r²SCAN run on β-brass (CuZn) in Pm-3m finished: bulk elastic modulus = 135 GPa [observed: bulk modulus = 116.1 GPa (298 K, adiabatic, from single-crystal elastic constants, ultrasonic)]
rev-vdW-DF2 run on scheelite HfGeO4 finished: bulk elastic modulus = 227 GPa [observed: bulk modulus = 242 GPa]
vdW-DF3-opt2 run on zinc-blende AlAs in F-43m finished: bulk elastic modulus = 69 GPa [observed: bulk modulus = 77 GPa (zincblende)]
optB86b-vdW run on rock-salt RbBr in Fm-3m finished: bulk elastic modulus = 15 GPa [observed: bulk modulus = 13 GPa (rocksalt, 293 K)]
rVV10 run on NaOsO3 in Pnma finished: bulk elastic modulus = 154 GPa [observed: bulk modulus = 152 GPa (orthorhombic perovskite, synchrotron XRD compression to 41 GPa)]
PBEsol, Reuss's bound at 300 K, on the crystal relaxed again in that run on alpha-Ti in P6_3/mmc finished: bulk elastic modulus = 116 GPa [observed: bulk modulus = 109.4 GPa (isothermal, piston-cylinder compression)]
r²SCAN+rVV10 run on scheelite-type BaWO4 in I41/a finished: bulk elastic modulus = 68 GPa [observed: bulk modulus = 52 GPa (scheelite, 300 K, powder x-ray diffraction under pressure)]
r²SCAN+D4 run on terbium iron garnet (Tb3Fe5O12) finished: bulk elastic modulus = 173 GPa
B3LYP run on chalcopyrite CuAlS2 in I-42d finished: bulk elastic modulus = 72 GPa [observed: bulk modulus = 99 GPa (chalcopyrite)]
r²SCANh run on zinc-blende InAs in F-43m finished: bulk elastic modulus = 61 GPa [observed: bulk modulus = 61 GPa]
revTPSS run on monoclinic ZrO2 finished: bulk elastic modulus = 161 GPa [observed: bulk modulus = 210 GPa (ZrO2 type, 7-coordinated)]
rev-vdW-DF2 run on rhodochrosite (MnCO3) in R-3c finished: bulk elastic modulus = 105 GPa [observed: bulk modulus = 107 GPa]
revPBE+D3 run on cubic perovskite KNbO3 finished: bulk elastic modulus = 178 GPa [observed: KNbO3 (Amm2): bulk modulus = 142 GPa (high-pressure X-ray diffraction)]
GGA-PBE run on rock-salt AgCl finished: bulk elastic modulus = 42 GPa [observed: bulk modulus = 44 GPa]
SCAN, Reuss's bound, as under hydrostatic pressure run on delafossite CuCrO2 finished: bulk elastic modulus = 164 GPa [observed: bulk modulus = 156 GPa (3-layer polytype, powder, synchrotron XRD in diamond anvil cell)]
r²SCAN+D3 run on 2H-SnS2 finished: bulk elastic modulus = 36 GPa [observed: bulk modulus = 27.9 GPa]